Simulation summary

| formula | space group | case | experiment | method | remark | result |
|---|---|---|---|---|---|---|
| AgVW2O8 | C2/c | - | - | r2SCAN meta-GGA | - | maximum spin magnetic moment on a single atom 1.790 μB |
| Sr2MgOsO6 | Fm-3m | - | - | DFT (PBE) | - | density of states N(E) averaged over approximately EF ± 0.2 eV 0.351 states/eV per atom; near-EF spin polarization 76.49 %; maximum spin magnetic moment on a single atom 1.267 μB |
| ZrSSe | - | sheet, on the lattice of PtSSe | - | DFT (PBE) | - | ionization energy 5.68 eV |
| HgSbSeS2 | - | nanosheet | - | HSE06@PBE | - | computed min. direct gap 1.901 eV |
| CuFeV4O12 | C2 | - | - | PBE+U | - | average volume per atom 14.1 Å³ per atom |
| AuCuMn2As2 | P-4m2 | - | - | DFT (PBEsol) | - | net magnetization 1.12 μB per atom |
| Cd5S2Se3 | C2/m | +6.75% shear strain between [100] and [010] | - | PBE+D3 | doubtful | density of states N(E) averaged over approximately EF ± 0.2 eV 0.102 states/eV per atom |
| YCr4Fe8 | I4/mmm | - | - | DFT (PBE) | - | formation energy from the elements 0.00 eV per atom |
| ordered ZnS0.5Te0.5 | R3m | +0.75% axial strain in the [0001] direction | - | Stillinger-Weber (force field) | without LO-TO splitting | highest optical phonon frequency at Γ 418 cm^-1 |
| SnSi7C8 | P3m1 | - | - | r2SCAN meta-GGA | - | ε(0) 10.4 |
| ordered Cd0.75Zn0.25Te | Cm | +3% biaxial strain parallel to (001) | - | HSE06@PBE | - | computed min. direct gap 1.216 eV |
| Cr5Te8 | P-3m1 | - | CrTe1.6 (alloy, C2/m): saturation moment per atom 0.9231 μB (saturation magnetization) | DFT-LDA | - | net magnetization 1.08 μB per atom |
| Bi2ScFeO6 | R3 | - | - | DFT (PBEsol) | - | hole eff. mass (directional harmonic avg.) 3.295 m_e; maximum spin magnetic moment on a single atom 3.938 μB |
| SnGe7 | Pmm2 | +0.8% biaxial strain in the (001) plane | - | DFT (PBE) | - | unit cell dimension a 4.179 Å; cell length b 13.75 Å; cell parameter along the c axis 7.156 Å; mass density 5.067 g/cm³; average nearest-neighbor distance 2.528 Å; distance from tin to the closest atom in its first coordination shell 2.618 Å |
| TaNbGe | P3m1 | - | - | DFT (PBE) | doubtful | unscreened plasma frequency along c 4.467 eV; directionally averaged resistivity–mean free path product 15.10 10⁻¹⁶ Ω m²; resistivity–mean free path product in the basal plane 14.73 10⁻¹⁶ Ω m²; ρλ product along [001] 15.92 10⁻¹⁶ Ω m² |
| Rb2HgCrF6 | Fm-3m | - | - | WC | - | density of states N(E) averaged over approximately EF ± 0.2 eV 0.888 states/eV per atom; near-EF spin polarization 71.95 %; maximum spin magnetic moment on a single atom 1.790 μB |
| chalcopyrite ZnSiAs2 | I-42d | -1% biaxial strain parallel to (100) | - | DFT (PBE) | - | hole eff. mass (directional harmonic avg.) 0.156 m_e |
| B2 CoAl | - | under 10 GPa pressure | - | revTPSS | - | density of states N(E) averaged over approximately EF ± 0.2 eV 0.338 states/eV per atom |
| In2SeS | P3m1 | - | - | DFT-LDA | - | average volume per atom 26.6 Å³ per atom |
| TaV2ReS8 | P2/m | - | - | optB88-vdW | - | density of states N(E) averaged over approximately EF ± 0.4 eV 0.641 states/eV per atom |
| Nb3MoSi8 | P2/m | - | - | optB88-vdW | - | computed VBM–CBM gap 0.00 eV |
| Cu2CdSnO4 | P-3m1 | - | - | LDA (VWN) | - | net magnetization 0.00 μB per atom |
| CdHgAsBr | R3m | -3.6% axial strain in the [0001] direction | - | DFT (PBEsol) | - | E(ε) − E(0) 5.407 meV per atom; tension-positive uniaxial stress -1.551 GPa |
| Y6InBN8 | C2/m | - | - | PET-MAD-S 1.6 (machine-learned potential) | - | Hill-averaged shear modulus GH 45.79 GPa; isotropic Young's modulus in the Voigt–Reuss–Hill (VRH) scheme 120.3 GPa; Poisson's ratio (Voigt–Reuss–Hill average) 0.314; polycrystalline longitudinal sound velocity 5.661 km/s; transverse sound velocity vt of the polycrystalline aggregate 2.948 km/s; Debye temperature from elastic constants 396.5 K |